Calculated properties

AsSBr (P21/m), sheet, 3 layers; HISS; electron affinity 4.7 eV
monoclinic Cd6S5Se (P2/m, monoclinic), Br(Se), 1 in every 4 substituted; WC; theoretical gap between filled and empty levels 0.000 eV
monoclinic ordered TaW0.5Mo0.5N2 (P2/m, monoclinic), Hf(Ta) (site 2 of 2), 1 in every 8 substituted; r²SCAN; lattice constant a 4.944 Å; lattice constant b 2.919 Å; lattice constant c 5.790 Å; mean distance from the doped site to its 6 nearest neighbours 2.225 Å; change in volume per atom 0.736 %
trigonal C3Si2W (P3m1, trigonal), B(C) (next to 4 Si), 1 in every 12 substituted; PBEsol; density of states within about 0.4 eV of the Fermi level 0.301 states/eV per atom
GaAl4PAs4 (P1), Si substituting for As (site 4 of 4), 1 in 12; PBEsol (remark: doubtful); substitution energy 2.1 eV
orthorhombic ordered YCdAl0.5Ga0.5 (Amm2, orthorhombic); PBEsol; volume 22 Å³/atom
tetragonal Hf3IrMn2 (P4/mmm, tetragonal), Co(Mn), 1 in every 8 substituted; r²SCAN; substitution energy -0.8 eV
Nb2Mn3Pt (R-3m); r²SCAN; density of states within about 0.4 eV of the Fermi level 0.952 states/eV per atom
tetragonal Si4VW (P4/mmm, tetragonal), Ge(Si) (next to 5 Si, 1 V and 4 W), 1 in every 16 substituted; r2SCAN+rVV10; density of states within about 0.4 eV of the Fermi level 0.292 states/eV per atom
cubic CoCs2F6 (Fm-3m, cubic), Ni(Co), 1 in every 4 substituted; r²SCAN; density of states within about 0.4 eV of the Fermi level 0.086 states/eV per atom; spin polarisation near the Fermi level -23.68 %; net spin moment of the cell 15 μB; largest spin moment on one atom 3.451 μB
LaIr2O6 (P-31m); PBEsol; formation energy -1.5 eV/atom
hexagonal GaHf4N2Sn(11-20) slab (P-6m2, hexagonal), 4.8 Å thick film; PET-OMAD-S (machine-learned potential); surface energy 1.8 J/m2
rhombohedral Se2Te (R-3m, rhombohedral), 2D form, layer count 3; rVV10; theoretical band gap 0.2 eV
Pt2Ag3 (I4/mmm), (001) surface, 10.3 Å film; PBEsol; work function 4.7 eV
Rb4IrO4 (I4/m), neutral O interstitial, 36-atom cell, from the pure elements; PBEsol (remark: not the ground state); formation energy -0.8 eV
hexagonal AsKRb2 (P63/mmc, hexagonal), H(i)⁰, 32-atom supercell, referenced to the pure elements; r²SCAN; formation energy 0.3 eV
monoclinic CaNb2O6 (C2/m, monoclinic); SG4; mean electronic relative permittivity 4.182; long-wavelength refractive index (mean over directions) 2.045; vs experiment: CaNb2O6 (Pbcn): refractive index 2.1 (along b, immersion in S-Se melts)
rhombohedral InMn2O6Ta (R3, rhombohedral), N(O) (site 1 of 2), 1 in every 24 substituted; PBEsol+DMFT; largest lasting moment of a d shell in the paramagnet 4.834 μB; largest instantaneous moment of a d shell 4.851 μB
tetragonal ordered YGa0.2Al0.8(110) slab (P4/mmm, tetragonal), 7.5 Å thick film; HSE12s (remark: doubtful: it includes the strain energy of another functional's geometry); surface energy 1.2 J/m2
cubic Ir4SrY (F-43m, cubic), La(Sr), 1 in every 4 substituted; BLYP; density of states within about 0.4 eV of the Fermi level 0.753 states/eV per atom
monoclinic ordered W0.6Mo0.4S1.4Se0.6 (Cm, monoclinic); r²SCAN; mean electron effective mass 0.63 m_e
tetragonal Ge2Hf3 (P4/mbm, tetragonal), Ta(Hf) (6-fold site), doped with 16.7% tantalum; PBEsol+SOC; density of states within about 0.4 eV of the Fermi level 0.604 states/eV per atom
wakefieldite (O4VY), Sc(Y), 1 in every 6 substituted; r2SCAN+rVV10; theoretical widest gap near the Fermi level 3.305 eV; theoretical gap between filled and empty levels 3.305 eV; vs experiment: undoped O4VY (I41/amd): band gap 3.8 eV
hexagonal Mo3NbS4Se4 (P-6m2, hexagonal); GFN1-xTB (tight binding) (remark: doubtful: it relaxed to a cell whose proportions differ from the given one's by over 8%); density of states within about 0.4 eV of the Fermi level 0.373 states/eV per atom
hexagonal OSb2Sr2Zn2 (P63/mmc, hexagonal), Al(Zn), 1 in every 12 substituted; r2SCAN+D3(BJ) (remark: doubtful: it includes the strain energy of another functional's geometry); substitution energy 0.2 eV
cubic Ni2Si(111) slab (Fm-3m, cubic), 15.2 Å thick film; HSE06; work function 4.5 eV; vs experiment: Ni2Si (Pnma): work function 4.9 eV
hexagonal B2Ir3Pu (P6/mmm, hexagonal); MS-B86bl; density of states within about 0.4 eV of the Fermi level 0.942 states/eV per atom; spin polarisation near the Fermi level 79.17 %; largest spin moment on one atom 5.203 μB
RhNi2Zn3 (P4/mmm), Co substituting for Ni, 1 in 8; WC; density of states within about 0.4 eV of the Fermi level 0.484 states/eV per atom
tetragonal CoTi4Zn3(110) slab (P4/mmm, tetragonal), 10.7 Å thick film; HSEsol (remark: doubtful); work function 4.1 eV
wurtz-kesterite Ag2FeS4Si, Bi(Si), 1 in every 4 substituted; LDA; net spin moment of the cell 17 μB; largest spin moment on one atom 3.279 μB
GeSi3C (R-3m), (11-20) surface, 5.4 Å film; PET-OMat-S (machine-learned potential); surface energy 0.9 J/m2
tetragonal C2IrU2 (I4/mmm, tetragonal); PBEsol+SOC (remark: doubtful); density of states within about 0.4 eV of the Fermi level 1.718 states/eV per atom; largest spin moment on one atom 0.499 μB; largest orbital moment on one atom, in size 0.458 μB